DFT results

Within LDA, PbFCl (F$\bar{4}$3m) (keeping the BaFCl lattice) (remark: without LO-TO splitting) is found to have a highest zone-center phonon of 159 cm⁻¹.

Within rVV10, Mo$_{3}$WTe$_{8}$ (Imm2) (remark: without LO-TO splitting) is found to have a highest zone-center phonon of 271 cm⁻¹.

Within MACE-MPA-0+D3(BJ) (machine-learned potential), TaCaSbO$_{6}$ (F$\bar{4}$3m) (remark: without LO-TO splitting) is found to have a highest zone-center phonon of 925 cm⁻¹.

Within SevenNet-0 (machine-learned potential), Lu3PbS4 (Pm-3m) (on the lattice of Lu3ScS4) (remark: without LO-TO splitting) is found to have a highest zone-center phonon of 316 cm⁻¹.

Within PET-OMAD-S+D3(BJ) (machine-learned potential), HgSrPBr (Pmm2) (-2% uniaxial strain parallel to [001]) (remark: without LO-TO splitting) is found to have a highest zone-center phonon of 340 cm⁻¹.

Al$_{6}$N$_{5}$Sb (Cm) was studied in PET-OMat-S (machine-learned potential) (remark: without LO-TO splitting), where its highest zone-center phonon equals 723 cm⁻¹.

TiPBr (P$\bar{6}$m2) (biaxially strained by +1.5% in the (0001) plane) was studied in rVV10 (remark: without LO-TO splitting), where its highest zone-center phonon equals 412 cm⁻¹.

WSnO$_{5}$ (Pmn2$_{1}$) was studied in MACE-MPA-0 (machine-learned potential) (remark: without LO-TO splitting), where its highest zone-center phonon equals 857 cm⁻¹.

CdSnSeTe (P4/mmm) was studied in PBE (remark: without LO-TO splitting), where its highest zone-center phonon equals 127 cm⁻¹.

Within PET-OMAD-S+D3(BJ) (machine-learned potential), SnSi$_{7}$C$_{8}$ (Pm) (remark: without LO-TO splitting) is found to have a highest zone-center phonon of 920 cm⁻¹.

Within PET-OMAD-S (machine-learned potential), TaSiC$_{2}$ (P3m1) (remark: without LO-TO splitting) is found to have a highest zone-center phonon of 720 cm⁻¹.

Within PBEsol, a sheet of Sb2SeTe2 (+0.5% uniaxial strain along a shortest lattice vector) (remark: without LO-TO splitting) is found to have a highest zone-center phonon of 186 cm⁻¹.

Experimentally, CO2 (alpha-CO2 (cubic), Pa-3) has a highest zone-centre phonon of 2344 cm⁻¹ (film, 65 K, infrared transmission spectroscopy). alpha-cristobalite-like CO$_{2}$ (P4$_{1}$2$_{1}$2) was studied in PBEsol+D3(BJ) (remark: without LO-TO splitting), where its highest zone-center phonon equals 1266 cm⁻¹.

Within MACE-MPA-0 (machine-learned potential), TiYSO$_{6}$ (P312) (remark: without LO-TO splitting) is found to have a highest zone-center phonon of 667 cm⁻¹.

Within PBE, a sheet of TiCl3 (remark: without LO-TO splitting) is found to have a highest zone-center phonon of 377 cm⁻¹.

LiCs$_{2}$SbI$_{6}$ (Fm$\bar{3}$m) (under an applied pressure of 1.5 GPa) was studied in r2SCAN (remark: without LO-TO splitting), where its highest zone-center phonon equals 217 cm⁻¹.

Within MACE-MPA-0 (machine-learned potential), Zr$_{2}$TiHfSe$_{8}$ (C222) (remark: without LO-TO splitting) is found to have a highest zone-center phonon of 204 cm⁻¹.

ZnLaSrSbO$_{6}$ (F$\bar{4}$3m) was studied in PBEsol+U (remark: without LO-TO splitting), where its highest zone-center phonon equals 782 cm⁻¹.

Zr$_{2}$TaBa$_{3}$O$_{9}$ (P4/mmm) was studied in SevenNet-0 (machine-learned potential) (remark: without LO-TO splitting), where its highest zone-center phonon equals 580 cm⁻¹.

Within PBE, MgCaH$_{4}$ (P2$_{1}$/m) (biaxially strained by -0.75% in the (010) plane) (remark: without LO-TO splitting) is found to have a highest zone-center phonon of 1396 cm⁻¹.

Within SevenNet-0 (machine-learned potential), HfZrSi$_{4}$ (P2/c) (remark: without LO-TO splitting) is found to have a highest zone-center phonon of 299 cm⁻¹.

Within PBEsol, Mg$_{3}$SeTe$_{2}$ (P$\bar{6}$m2) (remark: without LO-TO splitting) is found to have a highest zone-center phonon of 319 cm⁻¹.

Cs2Pb2Cl3Br3 (Pmmm) was studied in SevenNet-0 (machine-learned potential) (remark: without LO-TO splitting), where its highest zone-center phonon equals 200 cm⁻¹.

Within r2SCAN, a freestanding sheet of niobium tungsten telluride (NbWTe4) (remark: without LO-TO splitting) is found to have a highest zone-center phonon of 264 cm⁻¹.

SnTiS$_{4}$ (P$\bar{3}$m1) was studied in PBE+D3(BJ) (remark: without LO-TO splitting), where its highest zone-center phonon equals 373 cm⁻¹.

Within PET-OMAD-S (machine-learned potential), TiGe (F-43m) (remark: without LO-TO splitting) is found to have a highest zone-center phonon of 258 cm⁻¹.

ZnSiO$_{3}$ (Cm) was studied in rigid-ion Morse (force field) (remark: without LO-TO splitting), where its highest zone-center phonon equals 961 cm⁻¹.

LiBSiS4 (I-4) was studied in SevenNet-l3i5 (machine-learned potential) (remark: without LO-TO splitting), where its highest zone-center phonon equals 610 cm⁻¹.

Within PET-OMAD-S (machine-learned potential), rhombohedral B$_{13}$C$_{2}$ (remark: without LO-TO splitting) is found to have a highest zone-center phonon of 1532 cm⁻¹.

ScInSi2O7 (C2) was studied in SevenNet-l3i5 (machine-learned potential) (remark: without LO-TO splitting), where its highest zone-center phonon equals 1102 cm⁻¹.

In$_{5}$P$_{2}$As$_{3}$ (Imm2) (biaxially strained by +2% in the (010) plane) was studied in PBE (remark: without LO-TO splitting), where its highest zone-center phonon equals 293 cm⁻¹.

Within PET-OMat-S (machine-learned potential), YGdN$_{2}$ (P$\bar{6}$m2) (under an applied pressure of 10 GPa) (remark: without LO-TO splitting) is found to have a highest zone-center phonon of 454 cm⁻¹.